First-principles data

HSE06+BSE run on ScHfTaO6 in P-31c, -2.25% biaxial strain in the (0001) plane finished: binding energy of the lowest direct exciton = 0.569 eV, energy of the lowest bright exciton = 4.870 eV, refractive index at 589 nm with excitons = 2.248
DFT (r2SCAN) run on MgPd6In in P4/mmm finished: volume = 15.6 Å³ per atom
EAM (force field) run on Ta4Mo3 in I4/mmm, -2% uniaxial strain along [100] finished: volume = 16.8 Å³ per atom
DFT (PBEsol) run on Sb2O3 in Pccn finished: volume = 16.2 Å³ per atom [measured: volume = 16.56 Å³/atom (diffraction)]
TASK run on GeH3Cl (chlorogermane) in Cmc21, in the SiH3Cl lattice (remark: doubtful) finished: hole mass (harmonic mean over directions) = 1.768 m_e
DFT (PBEsol) run on Co3Pd5 in P4/mmm, biaxial ε_∥ = -1.5%, (001) plane finished: volume = 13.0 Å³ per atom
DFT (r2SCAN) run on Ce2CN2O2 in P-3m1, in the Yb2CN2O2 lattice finished: density of states within about 0.2 eV of the Fermi level = 0.639 states/eV per atom, spin polarisation near the Fermi level = 99.23 %, largest spin moment on one atom = 0.902 μB
DFT (r2SCAN) run on Sr2LiAl7 in P-4m2 finished: formation energy = -0.25 eV per atom
SG4 run on MgSc2SnO6 in P-6m2 finished: volume = 11.9 Å³ per atom
rVV10 run on C2H8CoN2O4Te2 in P21/c, at 8 gigapascals finished: net magnetic moment = 0.05 μB per atom
DFT (r2SCAN) run on Hg3Be4S3Te4 in R3m finished: lattice constant a = 4.023 Å, lattice constant c = 71.91 Å, density = 6.152 g/cm³, mean distance to the nearest neighbour = 2.380 Å
DFT (r2SCAN) run on Sr2V2O7 in Cmcm, on the lattice of Sr2Ta2O7 finished: mean electron effective mass = 1.74 electron masses
DFT (r2SCAN) run on GeZrO3 in R3m (remark: doubtful: two programs disagree under PBEsol) finished: volume = 14.4 Å³ per atom
DFT (r2SCAN) run on Sr2MnReO6 in Fm-3m (remark: doubtful) finished: net magnetic moment = 0.28 μB per atom [measured: Sr2MnReO6 (double perovskite, P21/c): saturation moment per atom = 0.28 μB (4.2 K, at 5 T)]
Stillinger-Weber (force field) run on HgCd3S3Te in R3m finished: elastic constant C44 = 27.30 GPa, Poisson's ratio (Hill average) = 0.277, longitudinal speed of sound in a polycrystal = 4.019 km/s, transverse speed of sound in a polycrystal = 2.231 km/s, elastic Debye temperature = 247.3 K
DFT (PBEsol) run on Nb4Mo in R-3m (remark: without LO-TO splitting) finished: highest zone-center phonon frequency = 224 cm⁻¹
r2SCAN+D3(BJ) run on NbF5 (niobium pentafluoride) in P4/n finished: density = 3.930 g/cm³, mean distance to the nearest neighbour = 1.869 Å, lattice constant a = 6.164 Å, lattice constant c = 4.179 Å, mean distance from the Nb site to its 5 nearest neighbours = 1.870 Å [measured: NbF5 (monoclinic, C2/m): density = 3.54 g/cm³ (calculated from X-ray cell)]
DFT (PBEsol) run on BaLuCuS3 in Cmcm finished: median energy of the optical transitions = 5.335 eV
MACE-MPA-0 (machine-learned potential) run on Ta2NbGe3C6 in P3m1 finished: bulk modulus = 188 GPa
hybrid DFT (HSE06) run on LiHfRhSn in F-43m finished: calculated smallest direct gap = 2.359 eV, hole mass (harmonic mean over directions) = 0.517 m_e
DFT (r2SCAN) run on BaCaScNbO6 in R3, in the BaSrScNbO6 lattice (remark: doubtful) finished: hole mass (harmonic mean over directions) = 3.234 m_e
DFT-LDA run on ScTe (scandium monotelluride) in P63/mmc, biaxial ε_∥ = +1%, (0001) plane finished: volume = 23.8 Å³ per atom [measured: unstrained ScTe (P63/mmc): volume = 24.71 Å³/atom (293 K, diffraction)]
hybrid DFT (HSE06) run on Zn2GaMg in Pmma finished: density of states within about 0.2 eV of the Fermi level = 0.268 states/eV per atom
WC run on L12 VRh3, biaxial ε_∥ = +1.6%, (111) plane finished: density of states within about 0.2 eV of the Fermi level = 0.630 states/eV per atom, mean Fermi velocity = 4.657 10⁵ m/s